Formula & Symmetry & Case & experimental value & Method & Remark & Result \\
\hline
TaWMo$_4$ & #67 & 2 + 2 superlattice & - & DFT-r2SCAN & - & formation energy -0.05 eV per atom \\
Sn4TeSSe2 & P4/mmm, no. 123 & superlattice, 2/2 stacking & - & SevenNet-l3i5 (machine-learned potential) & - & formation energy -0.37 eV per atom \\
rhombohedral BiAlO$_3$ & #161 & - & - & DFT-PBEsol & doubtful: it includes the strain energy of another functional's geometry & formation energy -2.19 eV per atom \\
hexagonal LaBr3 & P63/m & - & band gap = 5.9 eV & HSE06@PBE & - & calculated E$_g$ 5.39 eV \\
palladium monogermanide & #194 & - & - & DFT-r2SCAN & - & density of states within about 0.4 eV of the Fermi energy 0.420 states/eV per atom \\
Cd$_2$SeTe & #115 & - & - & DFT-PBEsol & - & volume 30.8 Å³ per atom \\
Sc2TaNbO8 & Pmmm & 1 + 1 superlattice & - & DFT-PBE & - & calculated E$_g$ 2.18 eV \\
Ti$_2$Mo$_2$CN$_3$ & #156 & - & - & DFT-PBEsol & - & calculated E$_g$ 0.00 eV \\
SrCaH$_4$ & #123 & 1 + 1 superlattice & - & DFT-PBE & doubtful: the gap is so narrow that the bands may be inverted & electron effective mass m* 0.53 m0 \\
Ag & Fm-3m & - & plasma energy = 9.02 eV (Drude fit to optical data) & r2SCAN+rVV10 & - & density of states within about 0.4 eV of the Fermi energy 0.253 states/eV per atom; direction-averaged Drude plasma frequency 9.369 eV; mean ρ$_0$ × λ over crystal directions 8.457 10⁻¹⁶ Ω m² \\
InGaSeTe & - & 2D sheet, two layers, turned 180°, Se over a hollow & - & HSE06@PBE & doubtful & conduction band minimum below the vacuum level 3.51 eV \\
RbSnBr3 & Pm-3m & - & - & PET-OMAD-S (machine-learned potential) & - & volume 37.9 Å³ per atom \\